Computed values

| crystal | symmetry | system | functional | result | measured |
|---|---|---|---|---|---|
| Cs2CuAuCl2Br4 | I4/mmm | -1% uniaxial strain along [100] | DFT (PBEsol) | calculated minimum direct band gap 0.536 eV | - |
| Hg3Bi2S2Cl8 | C2/m | +0.8% (100) biaxial strain | r2SCAN+rVV10 | calculated minimum direct band gap 3.440 eV | unstrained Hg3Bi2S2Cl8 (C2/m): band gap 3.26 eV (optical measurement) |
| InTeF | P-1 | - | rev-vdW-DF2 | calculated minimum direct band gap 0.831 eV | - |
| ZnSnS3 | R-3 | - | hybrid DFT (HSE06) | calculated minimum direct band gap 2.409 eV; reciprocal of the direction-averaged inverse hole effective mass 0.539 m_e | - |
| C8H7NO2 | P21 | at 0.5 GPa | HSE06+D3(BJ) | calculated minimum direct band gap 3.595 eV | - |
| Gd2S3-type Y2O3 | - | -3% axial strain in the [010] direction | hybrid DFT (HSE06) | calculated minimum direct band gap 4.284 eV; strain energy per atom 12.01 meV per atom; stress along the uniaxial loading direction (positive for tension) -9.982 GPa | unstrained Y2O3 (Ia-3): band gap 5.8 eV |
| Ca2CdPBi | Cmc21 | - | DFT (r2SCAN) | calculated minimum direct band gap 0.575 eV | - |
| ScAl3BN5 | R3m | - | hybrid DFT (HSE06) | calculated minimum direct band gap 4.341 eV | - |
| monoclinic benzene (C6H6) | - | P = 1 GPa | HSE06+D3 | calculated minimum direct band gap 5.330 eV | - |
| C6H8N8O8 | C2/m | - | PBEsol+D3 | calculated minimum direct band gap 1.476 eV | - |
| cubic perovskite NaNbO3 | - | P = 4 GPa | SCAN0 | calculated minimum direct band gap 5.008 eV | NaNbO3 (Pbcm) at ambient pressure: smallest direct gap 4.45 eV (295 K, spectroscopic ellipsometry) |
| Mg2GaVO6 | R3 | - | TM | calculated minimum direct band gap 2.065 eV | - |